First-principles data

Formula; Symmetry; Case; Method; Remark; Result; experiment
(110) rutile-type O2Si surface; -; d_slab = 5.9 Å; r2SCAN; -; surface energy 1.1 J m⁻²; O2Si (phase not stated): mean surface energy = 0.307 J/m² (silica)
B1 LaS; -; -; LDA (VWN); -; density of states within about 0.4 eV of the Fermi energy 0.564 states/eV per atom; -
ZrTiO4; I41/a; (001) surface, 5.2 Å film; PBE; -; E_vac − E_VBM 7.4 eV; -
C; #12; neutral lattice vacancy (site 1 of 2), 36-atom supercell, elemental reference states; PET-OMat-S (machine-learned potential); doubtful: it includes the strain energy of another functional's geometry; defect formation energy 7.4 eV; -
(100) La2N4O3Si3 surface; #113; d_slab = 3.9 Å; MACE-MPA-0+D3(BJ) (machine-learned potential); -; surface energy 1.8 J m⁻²; -
MoS4W; #8; -; r2SCAN+D3(BJ); -; volume 18 Å3/atom; -
corundum-type In2O3; #167; Ga replacing In, Ga doping level: 12.5%; PBE; -; "lattice constant a 5.517 Å; unit-cell edge length c 14.63 Å; mean dopant–neighbour distance over the 6 closest atoms 2.077 Å; volumetric strain based on volume per atom -3.187 %"; -
MgMnMo2N4; #164; Cd replacing Mg, 1 of 4 replaced; PBEsol; -; "density of states within about 0.4 eV of the Fermi energy 0.294 states/eV per atom; spin polarization P close to the Fermi level -1.47 %; net spin magnetisation per cell 7.405 μB; largest atomic spin magnetic moment 1.680 μB"; -
SnSiO4; Pmn21; (100) surface, 5.9 Å film; TPSS; doubtful: it includes the strain energy of another functional's geometry; surface energy 0.8 J m⁻²; -
(11-20) SeTeZn2 surface; #156; d_slab = 4.1 Å; RPBE; -; E_vac − E_VBM 5.7 eV; -
NiSi2Ti; #31; -; PBEsol; -; density of states within about 0.2 eV of the Fermi energy 0.356 states/eV per atom; -
BLaNiP; #129; -; optB86b-vdW; -; density of states within about 0.2 eV of the Fermi energy 0.335 states/eV per atom; -
Janus SSeSn; #156; nanosheet, 1L nanosheet; HSE06@PBE; -; calculated bandgap energy 1.6 eV; SSeSn (alloy, P-3m1): band gap = 1.59 eV (nanostructure, diffuse reflectance)
(110) Pb3S2Se surface; #139; d_slab = 6.0 Å; PBEsol; -; calculated bandgap energy 1.4 eV; -
(101) ThCr2Si2-type Co2P2Sr surface; -; d_slab = 3.5 Å; PBE; -; net magnetization 0.3 μ_B/atom; -
Hf2S3Se; #8; nanosheet, 2 ML; rVV10; -; me* 0.39 m_0; -
(100) As2FeNiRb surface; #119; d_slab = 3.8 Å; PBE; doubtful; electron work function 4.2 eV; -
orthorhombic GeNi; -; -; SevenNet-l3i5 (machine-learned potential); -; volume 14 Å3/atom; volume = 13.40 Å³/atom (diffraction)
(110) chalcopyrite GeP2Zn surface; #122; d_slab = 5.8 Å; PBE; -; conduction band minimum below the vacuum level 5.1 eV; GeP2Zn (I-42d): electron affinity = 3.58 eV
Al2AsSb; R3m; -; HSE06@PBE; -; "calculated maximum gap around the Fermi energy 1.063 eV; calculated energy gap between occupied and unoccupied states 1.063 eV"; -
GaInS2; #164; nanosheet, 1L nanosheet; PBE+D3(BJ); -; formation enthalpy -0.6 eV per atom; -
(11-20) rhombohedral Bi surface; -; d_slab = 13.8 Å; PBEsol; -; density of states within about 0.2 eV of the Fermi energy 0.298 states/eV per atom; -
rock-salt TaC; Fm-3m; (110) surface, 7.9 Å film; vdW-DF-C09; doubtful: it includes the strain energy of another functional's geometry; surface energy 4.0 J m⁻²; TaC (phase not stated): mean surface energy = 1.29 J/m² (1373 K)
AlAs6Ga3In2; #6; Ge replacing Ga (site 1 of 3), 1 of 6 replaced; r2SCAN+rVV10; -; "calculated maximum gap around the Fermi energy 0.258 eV; calculated energy gap between occupied and unoccupied states 0.000 eV"; -
(110) B2 RuZr surface; -; d_slab = 9.1 Å; PBEsol; -; surface energy 2.3 J m⁻²; -
(0001) hexagonal diamond Sn surface; -; hydrogen-terminated film, 7.6 Å thick; r2SCAN; -; conduction band minimum below the vacuum level 4.3 eV; -
CaP4SrZn4; #12; -; PBEsol; -; volume 19 Å3/atom; -
Ge2S5Sc2; #164; nanosheet, 2 ML; rev-vdW-DF2; -; me* 0.26 m_0; -
AlNO4; P21; -; PBEsol; -; "lattice constant a 4.441 Å; lattice constant b 7.619 Å; unit-cell edge length c 4.505 Å; ρ 2.619 g/cm³; average nearest-neighbor distance 1.431 Å; β (conventional cell) 119.1 degrees"; -
sinoite (N2OSi2); -; (110) face, d_slab = 9.4 Å; PBEsol; -; surface energy 1.9 J m⁻²; -
PdSe2; Pa-3; Ag substituting for Pd, 1 in 8; PBE; doubtful: it includes the strain energy of another functional's geometry; substitutional energy 0.6 eV; -
beta-Cu2HgI4; I-42m; (101) surface, 16.2 Å film; PBEsol; -; conduction band minimum below the vacuum level 4.3 eV; -